Computed values

Compound; Space group; Case; Theory; Remark; Result; lab value
trigonal WMo2Si3C6; P3m1; -; PET-OMat-S (machine-learned potential); -; "Hill shear modulus 68.38 GPa; Young's modulus (Voigt–Reuss–Hill average) 185.3 GPa; elastic tensor component C11 317.5 GPa; elastic tensor component C12 134.7 GPa; elastic tensor component C13 147.0 GPa; elastic tensor component C33 458.5 GPa"; -
TaPd2Cu; P4/mmm; -; DFT (LDA); -; calculated band gap 0.00 eV; -
cubic Sn2Ir; Fm-3m; +1.6% biaxial strain in the (001) plane; DFT-HSE06; -; "electronic DOS in a window of about ±0.2 eV centered on the Fermi energy 0.353 states/eV per atom; ⟨vF⟩ 8.796 10⁵ m/s"; -
IrCo4NiGa2; R-3m; -; SevenNet-l3i5 (machine-learned potential); -; E_form -0.08 eV atom⁻¹; -
rhombohedral Hf2ScLiO6; R3; -; DFT (LDA); doubtful; hole effective mass mh* harmonically averaged over directions 1.980 m_0; -
CdGeAs2; Amm2; -; SG4; -; electronic DOS in a window of about ±0.4 eV centered on the Fermi energy 0.279 states/eV per atom; -
tetragonal BiFeO4; I4_1md; -; PBEsol+DMFT; -; "maximum long-time d-shell magnetic moment in the paramagnetic phase 3.665 μB; max. instantaneous d moment 3.820 μB"; -
monoclinic In4Au4TeSe7; Pm; -; DFT-HSE06; -; calculated band gap 2.17 eV; -
TiCu2Al; P63/mmc; +0.75% biaxial strain in the (0001) plane; PBEsol+DMFT; -; "maximum long-time d-shell magnetic moment in the paramagnetic phase 0.142 μB; max. instantaneous d moment 1.670 μB; quasi-particle mass in units of the bare band mass 1.156"; -
tetragonal Cu2KCsC4; P4/mmm; -; DFT-r2SCAN; -; E_form 0.20 eV atom⁻¹; -
YPd5Al2; I4/mmm; at 5 GPa; DFT-r2SCAN; -; electronic DOS in a window of about ±0.2 eV centered on the Fermi energy 0.250 states/eV per atom; -
tetragonal strontium peroxide (SrO2); I4/mmm; +1% uniaxial strain along [100]; MACE-MPA-0 (machine-learned potential); -; average volume per atom 14.8 Å3/atom; unstrained SrO2 (I4/mmm): volume 13.76 Å³/atom (diffraction)
tetragonal AlZn2LiO4; I-42m; -; DFT-PBEsol; -; average electron effective mass 0.32 m_0; -
tetragonal B2CSe; I-42d; on the lattice of B2CS; MS2; -; calculated band gap 1.10 eV; -
monoclinic VTiMnSe4; Cm; spins 90° spiral; WC; -; "electronic DOS in a window of about ±0.4 eV centered on the Fermi energy 0.714 states/eV per atom; largest atomic spin magnetic moment 3.874 μB"; -
trigonal Ga2Mn2Si; P-3m1; -1% biaxial strain in the (0001) plane; DFT-PBEsol; -; total magnetic moment per atom 0.69 μ_B/atom; -